With r2SCAN+rVV10, we obtain for Ag2InGaTe4(101) in I-4 (terminated by Ag over Te, from the bulk band edges) an ionization energy of 5.13 eV.

Calculations on CuAg5(103) in P4/mmm (terminated by CuAg5 over CuAg5) with DFT (r2SCAN) yield a work function of 4.45 eV.

Calculations on Ca2PdO4 in Pbam with r2SCAN with HSE06 band edges (remark: only lower bounds) yield a p type limit above valence band of 0.65 eV and a n type limit below conduction band of 0.07 eV.

With r2SCAN+rVV10, we obtain for the (001) surface of MoTe2 in Cmce (ending in Te over Mo, pattern: 2 of 2 that end so, from the bulk band edges) an electron affinity of 4.01 eV. Experimentally, MoTe2 (P63/mmc) has an electron affinity of 4.14 eV (film, 5.6 nm, UPS valence edge combined with the Tauc gap).

With DFT (r2SCAN), we obtain for beta-copper tetraborate(110) (terminated by BO over 3 O) an empty surface states below conduction bottom of 0.39 eV and a tensile surface stress averaged over directions of 1.0 N/m.

Calculations on spinel MgRh2O4(111) in Fd-3m (terminated by a half-occupied layer of Rh over Mg) with DFT (r2SCAN) yield an outer atoms move out from slab middle (Rh) of 0.06 Å.

Calculations on Sc2GeS(10-14) in R-3m (terminated by Sc2GeS over Sc2GeS) with DFT (r2SCAN) yield an outer atoms move out from slab middle (Sc) of -0.12 Å, an outer atoms move out from slab middle (S) of 0.00 Å and an outer atoms move out from slab middle (Ge) of 0.20 Å.

With r2SCAN+rVV10, we obtain for the (100) surface of C6H8Ag2N4O6S in P-1 (ending in H over O (out of HO), H (out of HO) and O) an outer atoms move out from slab middle (H) of 0.58 Å.

With r2SCAN with HSE06 band edges, we obtain for the point defect V_K in KZn2(BO3)Cl2 in R32 (in the growth regime where the defect forms most readily) a formation energy with Fermi level in mid gap of 0.41 eV.

With r2SCAN with HSE06 band edges, we obtain for Si on P's site in ZnSnP14 in Pnma (site 8d at 0.02 0.58 0.85) an emission width at 300 K (electron capture at charge 0) of 0.38 eV.

Calculations on a nearest-neighbor Zr_Si–B_Si pair in low quartz (silicon(IV) oxide) with hybrid DFT (HSE06) yield a transition level above valence band (0/-1) of 2.06 eV and a transition level below conduction band (0/-1) of 5.72 eV.

Calculations on the (0001) surface of Bi2Sn3Te6 in R-3m (ending in Te over Bi, from the bulk band edges) with r2SCAN+rVV10 yield an electron affinity of 4.22 eV.

With r2SCAN+rVV10 with HSE06 band edges, we obtain for Mg on Sb's site in Sb2S6O21 in P-1 (site 2i at 0.24 0.08 0.74) (remark: further charges may be stable) a unpaired electrons (charge 0) of 1 and a unpaired electrons (charge -1) of 0.00.

Calculations on the point defect Mg_Y in LaY3O6 in C2 (4c site (0.24, 0.28, 0.74)) with r2SCAN with HSE06 band edges yield a transition level above valence band (0/-1) of 1.12 eV and a transition level below conduction band (0/-1) of 4.07 eV.

Calculations on the point defect Ni_Ga in gallium monophosphide with r2SCAN with HSE06 band edges (remark: further charges may be stable) yield an emission width at 300 K (electron capture at charge 0) of 0.26 eV.

Calculations on the (101) surface of AgAlSeS in I212121 (ending in Se over Al and, on the other side, ending in Ag over S) with DFT (r2SCAN) yield a mean surface energy of 0.49 J/m², a filled surface states above valence top of 0.18 eV and a mean tensile surface stress averaged over directions of -0.1 N/m.

Calculations on Cl vacancy in C7H6Cl2N4 in P21/c (site 4e at 0.21 0.54 0.84) with r2SCAN+rVV10 with HSE06 band edges yield a zero phonon line (electron capture at charge +1) of 2.79 eV, a relaxation energy (electron capture at charge +1) of 0.37 eV, a mean phonon energy (electron capture at charge +1) of 122 meV, a classical barrier to nonradiative capture (electron capture at charge +1) of 3.95 eV, an emission peak if radiative (electron capture at charge +1) of 2.42 eV and an emission width at 300 K (electron capture at charge +1) of 0.51 eV.

With r2SCAN with HSE06 band edges, we obtain for the point defect Cr_Cu in Cu2HgSiTeS3 in Cm (in the growth regime where the defect forms most readily) a formation energy with Fermi level at valence band top (charge +2) of 0.66 eV, a formation energy with Fermi level at valence band top (charge +1) of 0.37 eV, a formation energy with Fermi level at valence band top (charge 0) of 1.32 eV and a formation energy with Fermi level at valence band top (charge -1) of 2.39 eV.

Calculations on gallium orthoniobate(010) in C2/m (terminated by GaNbO4 over GaNbO4) with DFT (r2SCAN) yield an outer atoms move out from slab middle (Ga) of -0.10 Å and an outer atoms move out from slab middle (Nb) of -0.07 Å.

Calculations on TiV3N4(210) in Pm-3m (terminated by V2N2 over TiVN2 and, on the other side, terminated by TiVN2 over V2N2) with DFT (r2SCAN) yield a mean surface energy of 2.11 J/m² and a mean tensile surface stress averaged over directions of 2.4 N/m.

Calculations on interstitial As in HfSiO4 in I41/amd with r2SCAN with HSE06 band edges (remark: further charges may be stable) yield a transition level above valence band (0/-1) of 4.19 eV, a transition level below conduction band (0/-1) of 3.06 eV, a transition level above valence band (-1/-3) of 5.00 eV and a transition level below conduction band (-1/-3) of 2.24 eV.

With DFT (r2SCAN), we obtain for Cu2GaAlSe4(110) in I-4 (terminated by CuAlSe2 over CuGaSe2, from the bulk band edges) an ionization energy of 5.24 eV.

With r2SCAN with HSE06 band edges, we obtain for the point defect N_O in BaHfSi3O9 in P-6c2 (6k site at (0.42, 0.28, 0.25)) (remark: further charges may be stable) a unpaired electrons (charge 0) of 1 and a unpaired electrons (charge -1) of 0.00.

Calculations on the point defect Se_i in In2Se2S in I41md with r2SCAN+rVV10 with HSE06 band edges (remark: further charges may be stable) yield a transition level above valence band (+2/0) of 0.22 eV, a transition level below conduction band (+2/0) of 2.13 eV, a transition level above valence band (0/-2) of 1.82 eV and a transition level below conduction band (0/-2) of 0.53 eV.

Calculations on a nearest-neighbor Mg_Al–Ca_Al pair in sapphire (aluminum(III) oxide) with hybrid DFT (HSE06) (remark: the host may rearrange around Ca_Al–Mg_Al(+2)) yield a binding energy (positive if they attract) (Ca_Al(+1) + Mg_Al(+1) → Ca_Al–Mg_Al(+2)) of 0.85 eV.

Calculations on the point defect C_O in BT2 in Pnma (4c site (0.33, 0.25, 0.07)) with r2SCAN with HSE06 band edges (remark: further charges may be stable) yield a transition level above valence band (-1/-2) of 3.18 eV and a transition level below conduction band (-1/-2) of 1.35 eV.

With r2SCAN+rVV10 with HSE06 band edges, we obtain for Si vacancy in Cu2HgSiTe2Se2 in C2 a unpaired electrons (charge 0) of 0.00, a unpaired electrons (charge -2) of 0.00 and a unpaired electrons (charge -3) of 1.

Calculations on a disordered solid solution of ZrO1.25S0.75 in P21/c with hybrid DFT (HSE06) (remark: The cell didn't keep the structure that is given, since its atoms moved up to 1.4 Å from their sites, so its values are those of a distorted form) yield a calculated band gap of 2.54 eV.

Calculations on a nearest-neighbor V_O–V_O pair in sinoite (disilicon dinitride oxide) with hybrid DFT (HSE06) yield a metastable transition level above valence band (+3/+2) of 0.02 eV, a metastable transition level below conduction band (+3/+2) of 6.59 eV, a metastable transition level above valence band (+2/+1) of 1.63 eV, a metastable transition level below conduction band (+2/+1) of 4.98 eV, a metastable transition level above valence band (+1/0) of 0.95 eV and a metastable transition level below conduction band (+1/0) of 5.66 eV.

Calculations on Ba2MnReO6 in Fm-3m with r2SCAN+U yield a formation energy of -2.60 eV/atom.

Calculations on Dy on Mg's site in Mg2TeS in P3m1 (site 1a at 0 0 0) with r2SCAN+rVV10 with HSE06 band edges (remark: further charges may be stable) yield a zero phonon line (hole capture at charge 0) of 2.25 eV, a relaxation energy (hole capture at charge 0) of 0.49 eV, a mean phonon energy (hole capture at charge 0) of 30 meV, a lower bound on the Huang Rhys factor (hole capture at charge 0) of 16.5, a classical barrier to nonradiative capture (hole capture at charge 0) of 1.58 eV and an emission peak if radiative (hole capture at charge 0) of 1.76 eV.

With hybrid DFT (HSE06), we obtain for CdZn4S5(10-10) in P3m1 (terminated by Cd2Zn3S5 over Zn5S5, from the bulk band edges) an electron affinity of 3.66 eV.